First-principles data

L10 MnPd [P4/mmm] by r2SCAN meta-GGA -> E$_{f}$ -0.55 eV atom⁻¹
YB [R-3m] by linear response in r²SCAN -> electron-phonon coupling parameter λ$_{el}$-ph 0.65
rhombohedral iridium(VI) oxide [R$\bar{3}$c, no. 167] by r2SCAN meta-GGA -> compression modulus 131 GPa
trigonal Al$_{3}$O$_{7}$P [P31m, no. 157] by r2SCAN meta-GGA -> volume 11.6 Å³ per atom
hexagonal KSbSn [P6$_{3}$mc, no. 186] by DD-RSH-CAM with spin-orbit coupling -> calculated band gap E$_{g}$ 0.73 eV; vs expt.: optical gap 0.54 eV (from a Tauc plot for an indirect gap, at an unstated temperature, by diffuse reflectance)
tetragonal AsNa$_{4}$Sc [I4/mmm, no. 139], spin-orbit: if heavy by r2SCAN meta-GGA -> r2SCAN electron-phonon resistivity at 300 K in the lowest-resistivity direction, including any SOC correction 7.64 μΩ cm, r2SCAN electrical resistivity anisotropy ratio (max/min, including any SOC correction) 37.47, r2SCAN Ziman electron-phonon resistivity at 77 K, SOC-corrected where applicable 2.15 μΩ cm, r2SCAN phonon-limited temperature coefficient of resistivity α at 300 K with any correction for spin-orbit coupling 0.351 % per K, Drude relaxation time at 300 K 29.6 fs, r2SCAN plasma frequency 3.82 eV
Al2S3 [Cc] by a fit to the RPA's screening (on r²SCAN's bands) -> inverse screening length 1.23 Å⁻¹
monoclinic F$_{5}$Hg$_{2}$Te [Cm, no. 8] by r²SCAN+rVV10 -> mass density 7.06 g cm⁻³, signed distance to the hull of all other phases (positive above) 15 meV atom⁻¹, E$_{coh}$ 2.78 eV atom⁻¹, total DOS at the Fermi energy 0.05 per eV per atom
orthorhombic Ga$_{5}$P$_{3}$Se$_{3}$ [Pmc2$_{1}$, no. 26] by r²SCAN+rVV10 -> volume 22.1 Å³ per atom
orthorhombic As$_{2}$Se$_{8}$Si$_{3}$ [Pccm, no. 49] by rev-vdW-DF2 -> mass density 4.13 g cm⁻³, signed distance to the hull of all other phases (positive above) 94 meV atom⁻¹, total DOS at the Fermi energy 0.18 per eV per atom
monoclinic Ge$_{4}$S$_{7}$SeSn$_{4}$ [Pm, no. 6] by rev-vdW-DF2 -> E$_{f}$ -0.43 eV atom⁻¹
SiSe [Cmc21] by HSE06 with spin-orbit coupling -> calculated band gap E$_{g}$ 0.91 eV
cubic CTa$_{4}$V$_{2}$ [Fd$\bar{3}$m, no. 227] by r2SCAN meta-GGA -> compression modulus 219 GPa
K2AuBi [Cmcm] by r²SCAN+rVV10 -> volume 34.2 Å³ per atom
trigonal As$_{2}$Ga$_{2}$SeSi$_{2}$Te [P3m1, no. 156] by vdW-DF3-opt2 -> volume 25.1 Å³ per atom
cubic IrSbTe [P2$_{1}$3, no. 198] by r2SCAN meta-GGA -> net spin moment 0.00 Bohr magnetons per atom